CrRu5Al4 (space group P4/mmm) was studied in DFT-r2SCAN, where its E_form equals -0.57 eV/atom.
Rb2SrCaCl6 (space group P21/c) was studied in r2SCAN+rVV10, where its E_form equals -2.65 eV/atom.
Ra2PtH6 (space group Cmce) was studied in DFT-r2SCAN, where its E_form equals -0.61 eV/atom.
FeNi14As (space group P4/mmm) was studied in DFT-r2SCAN, where its E_form equals -0.04 eV/atom.
Within r2SCAN+rVV10, C11H14Cl3NO3 (space group P21) is found to have an E_form of -0.32 eV/atom.
Within r2SCAN+U+rVV10, InCrCl6 (space group C2) is found to have an E_form of -1.40 eV/atom.
Within DFT-r2SCAN, MgSb2H2F14 (space group Pnma) is found to have an E_form of -2.52 eV/atom.
Within DFT-r2SCAN, Y3Al2 (space group I4/mcm) is found to have an E_form of -0.40 eV/atom. Experimentally, Y3Al2 (P42/mnm) has a formation enthalpy of -234.4 kJ/mol, or -0.4859 eV/atom (Calvet calorimetry).
Within DFT-r2SCAN, Y2CoRuGa (space group Imm2) is found to have an E_form of -0.41 eV/atom.
Ba3SrI8 (space group I4/mmm) was studied in r2SCAN+rVV10, where its E_form equals -2.02 eV/atom.
LiCaAlH6 (space group P-31c) was studied in DFT-r2SCAN, where its E_form equals -0.39 eV/atom.
La5RuTe4 (space group I4/m) was studied in r2SCAN+rVV10, where its E_form equals -1.52 eV/atom.
Within DFT-r2SCAN, YZr8 (space group I4/mmm) is found to have an E_form of 0.11 eV/atom.
Within DFT-r2SCAN, Ag2AlSbS4 (space group P1) is found to have an E_form of -0.50 eV/atom.
Within DFT-r2SCAN, Ru3Pt2 (space group C2/m) is found to have an E_form of 0.03 eV/atom.
Within DFT-r2SCAN, LiLuW2O8 (space group P2/c) is found to have an E_form of -2.74 eV/atom.
Within r2SCAN+rVV10, C9H25IN3NaO (space group C2/m) is found to have an E_form of -0.27 eV/atom.
Within DFT-r2SCAN, Ag2ScNpO6 (space group P21/c) is found to have an E_form of -2.19 eV/atom.
Within DFT-r2SCAN, Tl2AgF8 (space group C2/m) is found to have an E_form of -1.78 eV/atom.
Y2RuInC (space group P4/mmm) was studied in DFT-r2SCAN, where its E_form equals -0.53 eV/atom.
Within DFT-r2SCAN, RaCa(BO3)F (space group Cm) is found to have an E_form of -3.31 eV/atom.
SrGaGe3 (space group P21/m) was studied in DFT-r2SCAN, where its E_form equals -0.29 eV/atom.
Within DFT-r2SCAN, Ag2AuZnGa (space group P21/m) is found to have an E_form of -0.06 eV/atom.
Ba8Rh2Ir (space group C2/m) was studied in r2SCAN+rVV10, where its E_form equals -0.15 eV/atom.
KTl2Br4 (space group P2/m) was studied in r2SCAN+rVV10, where its E_form equals -1.05 eV/atom.
CaY2Si6 (space group P6/mmm) was studied in DFT-r2SCAN, where its E_form equals -0.48 eV/atom.
KPbAsCl6 (space group P312) was studied in r2SCAN+rVV10, where its E_form equals -1.32 eV/atom.
Yb2TeO6 (space group P321) was studied in DFT-r2SCAN, where its E_form equals -2.52 eV/atom.
K3Na2LiTeO6 (space group Cc) was studied in DFT-r2SCAN, where its E_form equals -1.69 eV/atom.
Sc2Rh5ZnB2 (space group P4/mbm) was studied in DFT-r2SCAN, where its E_form equals -0.89 eV/atom.
Within DFT-r2SCAN, CaTcO4 (space group I41/a) is found to have an E_form of -2.26 eV/atom.
Within r2SCAN+rVV10, LaInSb2 (space group P4/mmm) is found to have an E_form of -0.72 eV/atom.